According to r2SCAN, GeSiCSn (space group Cm) (at 20 GPa) has an atomic volume of 14.7 A^3/atom.
According to PBE, BaSrHfSnO6 (space group Pmmm) (+1.6% uniaxial strain along [010]) has an atomic volume of 14.5 A^3/atom.
As measured, NbN (Fm-3m) has a volume of 10.50 Å³/atom (diffraction). At the r2SCAN level, δ-NbN shows an atomic volume of 10.7 A^3/atom.
As measured, TiRu (Pm-3m) has a volume of 14.42 Å³/atom (diffraction). At the PBE level, TiRu (space group P4/nmm) shows an atomic volume of 15.2 A^3/atom.
According to PET-OMAD-S (machine-learned potential), In<sub>2</sub>Ni<sub>3</sub>Sb<sub>2</sub> (space group C2/m) has an atomic volume of 17.6 A^3/atom.
At the LDA level, cubic RbPbBr3 (space group Pm-3m) shows an atomic volume of 38.1 A^3/atom.
At the PET-OMAD-S (machine-learned potential) level, TiCs<sub>2</sub>Cl<sub>3</sub>Br<sub>3</sub> (space group R3m) (at 4.5 GPa) shows an atomic volume of 25.8 A^3/atom.
According to LDA, ZrMoN2 (space group P-3m1) (at 7.5 GPa) has an atomic volume of 10.4 A^3/atom.
At the PBE level, TiGe (space group F-43m) shows an atomic volume of 24.9 A^3/atom.
At the WC level, Cd<sub>3</sub>Se<sub>2</sub>Te (space group Immm) shows an atomic volume of 24.3 A^3/atom.
According to MACE-MPA-0 (machine-learned potential), SnSi<sub>11</sub> (space group Cm) (at 8 GPa) has an atomic volume of 21.0 A^3/atom.
At the PBE level, CdMg<sub>2</sub>PI<sub>2</sub>Cl (space group P4/mmm) (+2% uniaxial strain parallel to [001]) shows an atomic volume of 27.3 A^3/atom.